Crystal & Space group & Case & Method & Remark & Result & lab value \\
\hline
Y3Se2S2 & C2/m & (001) surface, 20.4 Å film & r2SCAN & - & work function 3.76 eV & - \\
triclinic Ge₂O₅Sr & P-1 & Al_Ge (site 1 of 3), 1 out of 8 & HSE06 & - & calculated widest gap near the Fermi level 3.322 eV; calculated gap between filled and empty levels 0.333 eV; net spin moment of the cell 1 μB; largest spin moment on one atom 0.340 μB & - \\
In7GaTe2Se6 & Pm & neutral In vacancy (site 2 of 7), 32-atom cell & r2SCAN+D3(BJ) & doubtful & net spin moment of the cell 0.433 μB; largest spin moment on one atom 0.043 μB & - \\
tetragonal HgS₂Zn & I-42d & - & r2SCAN & - & lattice constant a 5.686 Å; lattice constant c 11.13 Å & - \\
tetragonal Ru₃Ti₅ (110) surface & P4/mmm & d_slab = 10.8 Å & HISS & - & work function 4.49 eV & - \\
cubic Bi₂Pd & Pa-3 & - & rev-vdW-DF2 & - & density of states within about 0.4 eV of the Fermi level 0.453 states/eV per atom & - \\
monoclinic Ag₃Cu₃Sb₂Sn₂ & Pm & - & r2SCAN & - & shear modulus (Hill average) 18.66 GPa; Young's modulus (Hill average) 51.92 GPa; highest zone-centre vibration of the computed cell 180.3 cm⁻¹; Poisson's ratio (Hill average) 0.391; longitudinal speed of sound in a polycrystal 3.510 km/s; transverse speed of sound in a polycrystal 1.486 km/s & - \\
InTe & I4/mcm & - & HSE06 & - & calculated band gap 0.00 eV & band gap = 0.22 eV (polycrystal, optical absorption) \\
tetragonal As₂BaLi₂ & I4/mmm & Mg_Li, 1 out of 18 & TASK & - & largest spin moment on one atom 0.026 μB & - \\
orthorhombic CoMoNi₂Si₅ (010) surface & Imm2 & d_slab = 3.8 Å & PBEsol & - & work function 4.76 eV & - \\
Ir8Ni & I4/mmm & (110) surface, 11.4 Å film & LDA & doubtful: it includes the strain energy of another functional's geometry & surface energy 3.44 J/m² & - \\
tetragonal Ba₂O₆RuTi & P4/mmm & P_O (next to 2 Ru), 1 out of 18 & TM & doubtful: it includes the strain energy of another functional's geometry & substitution energy 4.53 eV & - \\
Fr2Ag4Cu2TeS3 & Cm & - & r2SCAN & - & volume 32.9 Å³ per atom & - \\
rhombohedral BaLaNO (11-20) surface & R3m & d_slab = 5.7 Å & r2SCAN+rVV10 & - & electron affinity 1.33 eV & - \\
MgZn2In2O6 & Cm & - & PBEsol & - & hole mass (harmonic mean over directions) 0.683 m_e & - \\
ZrNb2N3 & R32 & neutral C interstitial, 48-atom cell, from the pure elements & r2SCAN+SOC & doubtful: it includes the strain energy of another functional's geometry & formation energy 4.59 eV & - \\
S₂Se₆Sn₃Ti & - & Te_S (next to 2 Sn and 1 Ti) in a sheet, Te doping level: 25% & HSEsol & doubtful & electron affinity 5.61 eV & - \\
hexagonal Ni₃Ti & P6₃/mmc & - & MEAM (force field) & - & energy of mixing from Ti and Ni in the P63/mmc structure -361.1 meV/atom & - \\
monoclinic Ga₂In₃Sn₂ (110) surface & C2/m & d_slab = 9.1 Å & PBEsol & - & density of states within about 0.2 eV of the Fermi level 0.411 states/eV per atom & - \\
cubic CoSSe (001) surface & P2₁3 & d_slab = 5.6 Å & vdW-DF-cx & - & largest spin moment on one atom 0.937 μB & - \\
YTi2Ir2 & - & (100) film, about 8 Å thick (on the ordered crystal's own axes), with Rh for the outermost Ir & r2SCAN & - & magnetic moment 0.25 μB per atom & - \\
trigonal Al₃As₂InSb₂ (11-20) surface & P3m1 & d_slab = 4.2 Å & optB88-vdW & - & electron affinity 3.90 eV & - \\
Mn3C2 & R-3c & (0001) surface, 6.6 Å film & PBEsol & - & work function 5.35 eV & - \\
perovskite KO₃Ta & - & Na_K, 1 out of 8 & r2SCAN & - & calculated widest gap near the Fermi level 2.646 eV; calculated gap between filled and empty levels 2.646 eV & undoped KO3Ta (Pm-3m): band gap = 3.6 eV (powder, diffuse reflectance absorption spectroscopy) \\